Formula  Space group  experiment  Method  Remark  Result
chromium molybdenum oxide (CrMoO₃)  R3̄  -  r2SCAN+U  -  largest atomic moment 2.42 μB; magnetisation 0.00 T; lead of parallel spins over the best other order -171 meV per magnetic atom
rubidium gadolinium titanium oxide (RbGdTi₂O₆)  Cmc2₁  -  HSE06  the magnetic order is undecided  largest atomic moment 6.88 μB; magnetisation 0.00 T; lead of parallel spins over the best other order -1 meV per magnetic atom
zeta-Mn2N  Pbcn  ordered moment 1.4 μB (ξ-Fe2N type, for Mn, 230 K, neutron diffraction)  r2SCAN  -  largest atomic moment 3.20 μB; magnetisation 0.00 T; size of the spin polarisation at Fermi level 0.00 %; lead of parallel spins over the best other order -184 meV per magnetic atom
BaMoO3  P63/mmc  -  r2SCAN  the magnetic order is undecided  largest atomic moment 0.58 μB; magnetisation 0.00 T
Dy6ReO12  R-3  -  r2SCAN  4f moments left out; the magnetic order is undecided  largest atomic moment 0.44 μB
kagome iron monostannide  -  ordered moment 1.55 μB (for Fe, 4.2 K)  r2SCAN  -  largest atomic moment 2.60 μB; magnetisation 0.76 T; size of the spin polarisation at Fermi level 7 %; lead of parallel spins over the best other order 12 meV per magnetic atom
intermetallic Ni₂Cu₃  C2/m  -  r2SCAN  -  largest atomic moment 0.41 μB; magnetisation 0.00 T; size of the spin polarisation at Fermi level 0.00 %; lead of parallel spins over the best other order -5 meV per magnetic atom
Al₂Fe₂SiTe₂  C2/m  -  r2SCAN  -  largest atomic moment 2.17 μB; magnetisation 0.00 T; size of the spin polarisation at Fermi level 0.00 %; lead of parallel spins over the best other order -69 meV per magnetic atom
GdZr2Ni2RuSb3  P3m1  -  r2SCAN  -  largest atomic moment 7.03 μB; magnetisation 0.00 T; lead of parallel spins over the best other order -1 meV per magnetic atom
β-manganese dioxide  P4₂/mnm  ordered moment 2.34 μB (for Mn)  r2SCAN  -  largest atomic moment 2.39 μB; magnetisation 0.00 T; lead of parallel spins over the best other order -58.8 meV per magnetic atom
barium strontium arsenide (BaSr₂As)  R3̄m  -  r2SCAN+rVV10  -  largest atomic moment 0.10 μB; magnetisation 0.06 T; size of the spin polarisation at Fermi level 68 %
intermetallic TbReCo  Cmcm  -  r2SCAN  4f moments left out  largest atomic moment 1.55 μB; magnetisation 0.00 T; size of the spin polarisation at Fermi level 0.00 %; lead of parallel spins over the best other order -31 meV per magnetic atom
magnesium nickel oxide (Mg₂NiO₃)  P3̄m1  -  r2SCAN+U  the magnetic order is undecided  largest atomic moment 1.69 μB; magnetisation 0.42 T; lead of parallel spins over the best other order 0.0 meV per magnetic atom
intermetallic Fe₅Co₂  R3̄m  -  r2SCAN  -  largest atomic moment 3.00 μB; magnetisation 2.50 T; size of the spin polarisation at Fermi level 6 %; lead of parallel spins over the best other order 200 meV per magnetic atom
SnV6O8F6  C2/m  -  r2SCAN  the magnetic order is undecided  largest atomic moment 1.52 μB; magnetisation 0.52 T; lead of parallel spins over the best other order 0.0 meV per magnetic atom
WMn3B4  Amm2  -  r2SCAN  -  largest atomic moment 2.59 μB; magnetisation 0.00 T; size of the spin polarisation at Fermi level 0.00 %; lead of parallel spins over the best other order -28 meV per magnetic atom